Calculated properties

Calculations on HfZr2GeO8 [I-42m] with DFT-HSE06 yield a V/N of 10.9 A^3/atom.
With optB88-vdW, we obtain for YAl$_{3}$N$_{4}$ (yttrium aluminum nitride) [I$\bar{4}$2m] a V/N of 12.4 A^3/atom.
Calculations on As$_{2}$GaIn$_{3}$N$_{2}$ [Cm] (+0.5% biaxial strain in the (010) plane) with DFT-r2SCAN yield a V/N of 20.0 A^3/atom.
Calculations on MgCdZn2S4 [Cm] (+2.4% biaxial strain in the (001) plane) with r2SCAN+SOC yield a V/N of 22.1 A^3/atom.
Calculations on intermetallic SrHfPd$_{2}$ [P4/mmm] with r2SCAN+rVV10 yield a V/N of 21.3 A^3/atom.
Calculations on GeLi$_{2}$MgSe$_{4}$ [I$\bar{4}$] with B3PW91 yield a V/N of 24.7 A^3/atom.
Calculations on Pt$_{3}$S$_{5}$Te$_{3}$Zr [P3m1] with r2SCAN+D3(BJ) yield a V/N of 21.9 A^3/atom.
Calculations on Cd6Se2Te3S [C2] with DFT-r2SCAN yield a V/N of 25.5 A^3/atom.
Experimentally, Pd2SnY (Fm-3m) has a volume of 18.81 Å³/atom (diffraction). With HSEsol, we obtain for Heusler Pd$_{2}$SnY a V/N of 18.7 A^3/atom.
Calculations on Ba3Ca3Bi2SbH3 [R32] (at 8 GPa) with HSE03 yield a V/N of 24.5 A^3/atom.
Calculations on Sc2NiAs [Amm2] with PET-OMat-S (machine-learned potential) yield a V/N of 17.9 A^3/atom.
Calculations on PdGaO$_{2}$ (palladium gallium oxide) [P6$_{3}$/mmc] with DFT-r2SCAN yield a V/N of 11.3 A^3/atom.
Calculations on HgPb$_{2}$S$_{2}$Se [P1] with DFT (LDA) yield a V/N of 24.8 A^3/atom.
Calculations on Li$_{2}$HgBr$_{4}$ (lithium mercury bromide) [P$\bar{4}$2m] with PBEsol+U+D3(BJ)-ATM yield a V/N of 26.5 A^3/atom.
With vdW-DF-C09, we obtain for intermetallic Ta$_{9}$Sn$_{2}$Pb [C2/m] (-3.6% biaxial strain in the (100) plane) a V/N of 18.4 A^3/atom.
With DFT-r2SCAN, we obtain for PdPt$_{3}$Ge$_{4}$ (palladium platinum germanide) [Pm] a V/N of 16.4 A^3/atom.
With SevenNet-l3i5 (machine-learned potential), we obtain for Mg$_{2}$HgZn$_{3}$Se$_{6}$ (magnesium mercury zinc selenide) [P3m1] a V/N of 25.9 A^3/atom.
With PBEsol0, we obtain for Pb$_{2}$SeSn$_{2}$Te$_{3}$ [R3m] (+1% biaxial strain in the (0001) plane) a V/N of 31.1 A^3/atom.
Calculations on Al$_{2}$GaInP$_{4}$ [Amm2] with DFT-PBEsol yield a V/N of 21.5 A^3/atom.
Calculations on As$_{3}$Ga$_{3}$InN [Pmm2] with PET-OMat-S (machine-learned potential) yield a V/N of 21.5 A^3/atom.
Calculations on AlCs2Cl5 [I4mm, no. 107] with DFT-r2SCAN yield a V/N of 34.5 A^3/atom.
Calculations on HfTaNbC$_{2}$ (hafnium tantalum niobium carbide) [Imm2] (+2% biaxial strain in the (001) plane) with DFT-PBEsol yield a V/N of 13.9 A^3/atom.
Calculations on BaMgSn2Te4 [P2/m] with mBEEF yield a V/N of 34.0 A^3/atom.
In the lab, BBa3O3P (P63/mmc) shows a volume of 22.13 Å³/atom (diffraction). Calculations on BBa$_{3}$O$_{3}$P [P6$_{3}$/mmc] with DFT-PBEsol yield a V/N of 21.6 A^3/atom.